| compound | symmetry | functional | remark | result | experiment |
|---|---|---|---|---|---|
| SnGeBr4 | Pnna | r²SCAN+rVV10 | - | mean atomic volume 33.6 Å³/atom | - |
| TlInS2-III | P63/mmc | r2SCAN | - | conduction-band effective mass 0.32 m_0 | - |
| TiNb2Cd | No. 216 | r²SCAN+rVV10 | - | mean atomic volume 18.0 Å³/atom | - |
| CaSi2 | No. 65 | r2SCAN | - | mean atomic volume 20.7 Å³/atom | CaSi2 (P-3m1): volume = 22.25 Å³/atom (diffraction) |
| Fe3Pt2Al | Cmmm | r²SCAN+rVV10 | - | intraband plasma frequency maximised over crystal directions 6.08 eV; majority-minus-minority spin difference in the squared Drude plasma frequency Δ(ω_p²) 21.3 eV² | - |
| La3Ga2AlH18 | No. 147 | r2SCAN | - | magnetic moment 0.00 μ_B/atom | - |
| NaInTe2 | No. 140 | r²SCAN+rVV10 | without LO-TO splitting | maximum zone-center phonon frequency (no LO-TO splitting) 194 cm^-1 | - |
| Ga(NH2)F2 | No. 36 | r²SCAN+rVV10 | - | ΔEf -1.60 eV atom⁻¹ | - |
| NiTeO4 | Cmmm | HSE06 | - | computed band-gap energy 2.12 eV | - |
| LiPt2Ga | No. 139 | r2SCAN | - | ΔEf -0.79 eV atom⁻¹ | - |
| TlTaF6 | No. 148 | HSE06 | - | mean atomic volume 18.4 Å³/atom | - |
| BaPdBi | No. 198 | r2SCAN | - | ΔEf -0.79 eV atom⁻¹ | - |
| La3URu3 | No. 161 | r2SCAN | - | D_calc 8.66 g/cm3; energy above the convex hull of competing phases 101 meV per atom; cohesive energy 5.47 eV atom⁻¹; density of states at the Fermi level 0.63 per eV per atom | - |
| RbGaSn2O6 | No. 12 | an optimally tuned hybrid (PBE-based) | - | optimally tuned short-range exact-exchange fraction 25.7 %; spatial spread of the Wannier orbital on which the hybrid functional is tuned 0.88 Å² | - |
| TiS3 | P21/m | r2SCAN | without LO-TO splitting | maximum zone-center phonon frequency (no LO-TO splitting) 573 cm^-1 | highest zone-centre phonon = 559 cm⁻¹ (298 K, Ag mode, Raman) |
| LiBi2 | No. 139 | r2SCAN | - | transparency bandwidth above the lowest plasmon energy 0.00 eV; bandwidth of hyperbolic dispersion 0.00 eV; CIELAB chroma C*ab 4; L* 90; CIELAB a* -1; color coordinate b* 4 | - |
| LiMgCuBe3 | No. 160 | r2SCAN | - | ρph(300 K) along the best-conducting direction (r2SCAN) 7.46 micro-ohm cm; resistivity ratio of the least conductive to the most conductive direction at the r2SCAN level 1.14; electrical resistivity due to phonon scattering at 77 K, calculated with Ziman's formula and the r2SCAN functional 0.42 micro-ohm cm; phonon-limited (1/ρ)(dρ/dT) at T = 300 K 0.48 % per K; Drude relaxation time at 300 K (r2SCAN) 17.9 fs; plasma energy ħω_p (r2SCAN) 5.80 eV | - |
| Ca5Ti2As6 | No. 55 | r2SCAN | - | magnetic moment 0.00 μ_B/atom | - |
| Na2Au8InAl7 | No. 23 | r2SCAN | - | mean atomic volume 21.1 Å³/atom | - |
| wurtzite GaAs | No. 186 | HSE06 | - | ΔEf -0.44 eV atom⁻¹ | GaAs (F-43m): formation enthalpy = -71 kJ/mol (298 K) |
| anti-Ruddlesden-Popper Ba4Bi2O | - | HSE06 | - | computed band-gap energy 1.08 eV | - |
| BaSrGa4 | No. 191 | r²SCAN, from the optical spectrum | - | ħω_p (Drude) 3.40 eV | - |
| ThIrSn | No. 189 | r2SCAN | - | r2SCAN resistivity of a square wire of width 8 nm at 300 K 47.5 micro-ohm cm | - |
| CsTaWN4 | No. 159 | r2SCAN | - | mean atomic volume 21.5 Å³/atom | - |